r2SCAN meta-GGA gives Li3MgAl4 intermetallic (P-4m2) a density of states N(E) averaged over approximately EF ± 0.4 eV of 0.301 states/eV per atom.
DFT (PBEsol) gives the neutral W vacancy (V(W)) in TaW2Mo intermetallic (Fm-3m) (32-site supercell) a density of states N(E) averaged over approximately EF ± 0.4 eV of 0.565 states/eV per atom.
DFT (PBEsol) gives the (110) surface of Fe5Pt3PdNi intermetallic (P4mm) (3.8 Å thin film) a DOS spin polarization near EF of -64.03 % and a maximum site-projected spin moment of 3.110 μB.
v2-sregTM gives the (11-20) surface of K4PdAs2 (R-3m) (8.3 Å film) a density of states N(E) averaged over approximately EF ± 0.2 eV of 0.851 states/eV per atom.
SCAN gives indium gallium aluminum nitride (In3Ga2Al3N8) (Cmm2) a computed widest gap in the density of states around EF of 1.459 eV and a computed gap between the highest occupied and lowest unoccupied levels of 1.459 eV.
HSE06 hybrid DFT gives a neutral C vacancy (next to 3 Nb and 3 Ta) in Ta3Nb2TiC6 (P-1) (24-atom cell) a density of states N(E) averaged over approximately EF ± 0.4 eV of 0.267 states/eV per atom.
vdW-DF3-opt1 predicts that Ca2Pd6Ga (C2/m) has a density of states N(E) averaged over approximately EF ± 0.4 eV of 0.411 states/eV per atom.
PET-OMat-S (machine-learned potential) gives VSnGe (P3212) an atomic volume of 17.3 Å3/atom.
DFT-LDA predicts that the neutral Hf vacancy (V(Hf)) (site 1 of 3) in Ti2Hf3Se9Te (P3m1) (45-site supercell) has a density of states N(E) averaged over approximately EF ± 0.4 eV of 0.434 states/eV per atom.
r2SCAN+SOC gives a neutral Ti-on-Nb antisite (Ti(Nb)) (next to 2 Cu, 8 Nb and 4 Ti) in TiNb2Cu intermetallic (P4mm) (32-site supercell) a density of states N(E) averaged over approximately EF ± 0.4 eV of 1.019 states/eV per atom.
HSE06 hybrid DFT predicts that Si on the P site (Si(P)) in cristobalite-type PNO (I212121) (1/12 substitution) has an a-axis length of 4.517 angstrom, a b of 4.825 angstrom, a cell parameter along the c axis of 7.115 angstrom, a doped-site bond distance d_avg, averaged over the 4 nearest neighbours of 1.651 angstrom and a change in cell volume per atom of 2.028 %.
HSEsol gives the (100) surface of Ti2In5 intermetallic (P4/mbm) (5.0 Å thin film) a computed energy band gap of 0.00 eV. Measurements on bulk Ti2In5 (P4/mbm) find a band gap of 0 eV (metallic, no gap).
r2SCAN+SOC gives Cd on the Pd site (Cd(Pd)) in L12 Pd3Ti (1/24 substitution) a density of states N(E) averaged over approximately EF ± 0.4 eV of 1.091 states/eV per atom.
r2SCAN meta-GGA predicts that Fe on the Ni site (Fe(Ni)) in CoPd2Ni intermetallic (P-6m2) (1/9 substitution) has a substitutional energy of -0.51 eV.
BEEF-vdW predicts that the (11-20) surface of cadmium mercury zinc telluride (CdHgZn3Te5) (R3m) (4.4 Å thin film) (remark: doubtful: it includes the strain energy of another functional's geometry) has a surface energy σ of 0.17 J m-2.
HISS predicts that the (001) surface of Pb2SeTe (I41/amd) (9.4 Å film) has a computed minimum direct band gap of 0.859 eV. Experiment gives bulk PbSe0.5Te0.5 (alloy, Fm-3m) a band gap of 0.3 eV (300 K, optical gap).
r2SCAN+D3(BJ)+SOC predicts that the (001) surface of gallium aluminum nitride (Ga2Al5N7) (C2/m) (12.8 Å thin film) has an EA of 3.10 eV.
r2SCAN-L predicts that a neutral Cu-on-Ir antisite (Cu(Ir)) in Mg4IrCu3 intermetallic (P4/mmm) (32 atoms per supercell, pure elements as reference) (remark: doubtful: it includes the strain energy of another functional's geometry) has a formation enthalpy of 0.75 eV.
r2SCAN meta-GGA gives hafnium vanadium fluoride (HfVF6) (Fm-3m) a maximum site-projected spin moment of 2.416 μB.
r2SCAN meta-GGA predicts that a neutral O vacancy (site 2 of 3) in KLaFe2O6 (P4/mmm) (40-atom cell) has an average outward breathing displacement of the defect's nearest neighbours of 0.056 angstrom and a maximum change in position of a host atom of 0.392 angstrom.
PBEsol+SOC predicts that Co2ZnAl3 (P4/mmm) has a net magnetization of 0.08 Bohr magnetons per atom.
DFT (PBEsol) gives Na2Fe2OSe2 (I4/mmm) a formation energy per atom of -0.75 eV atom⁻¹.
r2SCAN meta-GGA gives the (10-11) surface of Ru5Ni2 (R-3m) (11.4 Å film) a computed energy band gap of 0.00 eV.
r2SCAN+SOC predicts that Al on the Sc site (Al(Sc)) in scandium bismuth ruthenium oxide (ScBiRu2O6) (R3) (1/4 substitution) (remark: doubtful: it includes the strain energy of another functional's geometry) has a substitutional energy of 2.26 eV.